| crystal | symmetry | system | theory | result | observed |
|---|---|---|---|---|---|
| PtSnSe | P2<sub>1</sub>3 | - | HSE06 | calculated minimum direct energy gap 1.10 eV | - |
| Zr<sub>3</sub>Te | I-4 | - | r2SCAN+rVV10 | bulk elastic modulus 114 GPa | - |
| GaV<sub>2</sub>O<sub>4</sub> | I4<sub>1</sub>/amd | - | r2SCAN | magnetization M 0.00 Bohr magnetons per atom | - |
| Sr<sub>4</sub>Cu<sub>2</sub>O<sub>7</sub> | Cmmm | - | r2SCAN | bulk elastic modulus 58 GPa | - |
| Mg<sub>2</sub>GeSiN<sub>4</sub> | Pmn2<sub>1</sub> | - | evGW0 from r2SCAN | smallest direct gap from eigenvalue self-consistent GW0 4.80 eV | - |
| GdLuO<sub>3</sub> | Pnma | - | an estimate of Ce³⁺'s light (r2SCAN+U ΔSCF and a learned potential's force constants) | Ce(III) luminescence Stokes shift (est.) 0.37 eV; estimated PL linewidth of each Ce(III) doublet component at room temperature 240 meV | - |
| zircon ScVO<sub>4</sub> | - | - | HSE06 | calculated bandgap energy 4.25 eV | optical gap 3.49 eV (77 K, lowest band of the luminescence excitation spectrum) |
| Sr3Bi5 | Fdd2 | - | r2SCAN | magnetization M 0.00 Bohr magnetons per atom | - |
| Ga<sub>2</sub>GeSe | P-4m2 | - | r2SCAN+rVV10 | formation energy -0.32 eV/atom | - |
| Co<sub>4</sub>Al<sub>3</sub>Si | P4/mmm | - | r2SCAN | maximum on-site magnetic moment 0.73 μ_B; magnetization 0.21 T; spin polarization ratio at the Fermi energy (absolute value) 54 %; magnetic energy difference ΔE = E<sub>other</sub> − E<sub>FM</sub> (lowest-energy other order) 7 meV per magnetic atom | - |
| α-MnMoO<sub>4</sub>(001) surface | - | - | r2SCAN+U+rVV10 | surface energy σ 0.54 J m⁻² | - |
| telluronevskite (Bi<sub>3</sub>TeSe<sub>2</sub>) | - | temperature: 300, doping: 20 | scattering in proportion to the density of states in r2SCAN with spin-orbit coupling | n-type Seebeck coefficient S (n = 10²⁰ cm⁻³, T = 300 K, scattering rate ∝ DOS) -43 μV/K; p-type Seebeck coefficient S (10²⁰ cm⁻³, 300 K, DOS-proportional scattering) 28 μV/K | - |
| FeSc3O6 | R-3 | - | HSE06 | calculated minimum direct energy gap 3.78 eV | - |
| CaCu2O4 | I41/a | - | DD-r2SCANH with spin-orbit coupling | calculated bandgap energy 2.06 eV | - |
| Mn<sub>2</sub>FeWO<sub>6</sub> | P1 | neutral missing O atom | r2SCAN+U | change in net magnetic moment per vacancy 0.00 μ_B | - |
| Ba<sub>7</sub>Ga<sub>32</sub>SnO<sub>56</sub> | C2 | - | r2SCAN | magnetization M 0.00 Bohr magnetons per atom | - |
| β-SrHfS<sub>3</sub> | - | - | r2SCAN | bulk elastic modulus 79 GPa | - |
| Mn<sub>5</sub>Co<sub>6</sub>Ga | Cmmm | - | r2SCAN | v<sub>F</sub> (rms) 2.47 10⁵ m/s | - |
| Ag<sub>2</sub>InGaTe<sub>4</sub>(102) surface | I-4 | - | r2SCAN | surface energy σ 0.32 J m⁻² | - |
| Ta<sub>2</sub>NbC<sub>2</sub> | C2/c | - | r2SCAN | magnetization M 0.00 Bohr magnetons per atom | - |
| SrV<sub>4</sub>O<sub>10</sub> | P-1 | - | r2SCAN+rVV10 | bulk elastic modulus 103 GPa | - |
| LaV<sub>3</sub>O<sub>9</sub> | P2<sub>1</sub>/m | - | r2SCAN | bulk elastic modulus 74 GPa | - |
| Nd<sub>2</sub>NiCoO<sub>6</sub> | P2<sub>1</sub>/c | - | r2SCAN, with HSE06's ε∞ | static dielectric constant ε<sub>0</sub> 19.1 | - |
| TiCoGe(20-21) surface | P-62m | slab: large | r2SCAN | sulfur adsorption energy calculated with the r²SCAN functional -2.73 eV | - |